Calculated properties

[DFT (r2SCAN)] PbPd₂Tm₅ (I4/mcm): formation energy per atom = -0.72 eV per atom
[DFT-PBE] AlMn (P4/nmm): mass density = 5.40 g/cm3, energy above the convex hull of competing phases = 65 meV atom⁻¹, cohesion energy = 3.85 eV per atom, electronic density of states at the Fermi level N(EF) = 0.37 per eV per atom [experiment: AlMn (τ (L1_0), P4/mmm): density 5.2 g/cm³]
[vdW-DF3-opt2] beta-ZrNI: magnetization M = 0.00 μ_B/atom
[PET-MAD, by classical dynamics] Rb2ZrF6 (Cmcm), element: F, temperature: 800, vacancies: 0 (remark: from simulated cells that differ widely): log10 D*(F) at 800 K (value or upper limit, perfect crystal, universal-potential MD) = -5.65 cm²/s
[DFT-PBE] NbSiS (Immm): atomic volume = 16.6 Å³ per atom
[r²SCAN+D4] CdI2-type GeI₂, (0001) surface: VBM depth below vacuum = 6.02 eV
[VASP (PBE)] Ga4PSb3 on GaInAs2 at +2.5% strain, cation first (remark: positive if it keeps its carrier in the second material): valence-band lineup = -0.271 eV, conduction-band offset ΔEc = 0.409 eV
[DFT (r2SCAN)] AlZr₂Si (Amm2): mass density = 5.25 g/cm3, energy above the convex hull of competing phases = 25 meV atom⁻¹, cohesion energy = 5.69 eV per atom, electronic density of states at the Fermi level N(EF) = 0.48 per eV per atom
[DFT (r2SCAN)] Th2InGe2 (P4/mbm): magnetization M = 0.00 μ_B/atom
[DFT (r2SCAN)] bcc Th, (211) surface: E_surf = 1.06 J m⁻²
[r²SCAN+rVV10] Pb₃Pd₂Cs (P-6m2), (10-11) surface: E_surf = 0.40 J m⁻²
[DFT (r2SCAN)] TiEuN₂ (Pmmn): formation energy per atom = -1.66 eV per atom
[DFT (r2SCAN)] cubic perovskite CaCsH₃: atomic volume = 19.5 Å³ per atom
[our DFT code (PBE)] Pd/Re/Ru(0001) at 0 °C: normalized first moment of the d-projected DOS = -2.63 eV, lowest energy of exchange with the subsurface layer = 1.62 eV, M–CO stretching frequency of atop CO = 399 cm-1, θ_CO = 0.51 ML
[VASP (HSE06 on PBE+U geometries)] Ca–O complex in AlN: transition level referenced to the VBM = 0.7586 eV, log10(cp) = -7.64 cm³/s, coefficient of radiative electron capture = 2.30 10⁻¹³ cm³/s
[DFT (r2SCAN)] Cu₇Rb₂Te₂S₄ (Cmm2): mass density = 5.39 g/cm3, energy above the convex hull of competing phases = 15 meV atom⁻¹, cohesion energy = 3.50 eV per atom, electronic density of states at the Fermi level N(EF) = 0.38 per eV per atom
[hybrid DFT (HSE06)] LaOBr (Cmcm): calculated VBM–CBM gap = 5.51 eV [experiment: LaOBr (P4/nmm): band gap 5.35 eV (powder, diffuse reflectance)]
[DFT (r2SCAN)] Ca₄B₆O₁₃ (I-43m): formation energy per atom = -2.88 eV per atom
[DFT (r2SCAN)] Ni2Si (Pnma): formation energy per atom = -0.53 eV per atom [experiment: formation enthalpy -0.493 eV/atom (orthorhombic, 298 K)]
[DFT (r2SCAN)] HfOs (Pm-3m): atomic volume = 17.1 Å³ per atom [experiment: volume 16.99 Å³/atom (diffraction)]
[DFT (r2SCAN)] Cd₃SiO₅ (P4/nmm): formation energy per atom = -1.89 eV per atom
[our DFT code (PBEsol)] Si: the Si(001) surface with 2 As and 4 H added, structure 1d2a0a: net change in energy since the start = -0.79 eV
[DFT (r2SCAN)] Cu₂ScLa (P4/mmm): atomic volume = 20.1 Å³ per atom
[DFT (r2SCAN)] Li2ZrF6 (P-31m): formation energy per atom = -3.70 eV per atom